Task: estimate the r²SCAN result for Co2Ge [Pnma].
Answer: a 4.986 Å, length of lattice vector b 3.821 Å, unit-cell parameter c 7.145 Å, crystal density 9.295 g/cm3, average nearest-neighbor distance 2.359 Å and shortest interatomic distance 2.334 Å
As measured, it has a = 5.02, b = 3.82, c = 7.26 Å (orthorhombic Co2Si-type, XRD, on the paper's own axes). As measured, Co2Ge (hexagonal, P63/mmc) has a density of 8.91 g/cm³ (theoretical).

Q: What does HSE give for La2Y4Sn3O2 [I4/mmm]?
A: The calculated band gap is 0.00 eV.

Task: estimate the PET-OMAD-S (machine-learned potential) result for ordered LaSe0.8S0.2 [I4/mmm].
Answer: shear modulus (VRH average) 18.62 GPa, modulus of elasticity (Hill average) 51.83 GPa, second-order elastic constant C11 104.6 GPa, second-order elastic constant C12 98.73 GPa, second-order elastic constant C13 32.22 GPa and second-order elastic constant C33 182.9 GPa

Q: What does optPBE-vdW give for Hg5Se3Te2 [Imm2] (remark: doubtful: it includes the strain energy of another functional's geometry)?
A: The ΔHf is -0.08 eV atom⁻¹.

Q: What does r²SCAN give for a neutral As-on-Ga antisite (As_Ga) (site 3 of 4) in In2Ga4PAs5 [P3m1] (calculated in a cell of 36 atoms)?
A: The net μ_spin per cell is 0.000 μB and the largest local magnetic moment (spin contribution) is 0.000 μB.

Task: estimate the r²SCAN result for a neutral missing As atom (V_As) in InAlAsSb [Pmn21] (calculated in a cell of 32 atoms).
Answer: average outward breathing displacement of the defect's nearest neighbours -0.206 Å and largest displacement magnitude among host-lattice atoms 0.622 Å

Task: estimate the r²SCAN result for BaZn2Ge2O7 [Cmcm].
Answer: calculated band gap 3.32 eV

Q: What does PET-MAD-S 1.6 (machine-learned potential) give for the (101) surface of Zr4IrPt [P4/mcc] (6.3 Å film)?
A: The surface energy is 1.85 J m⁻².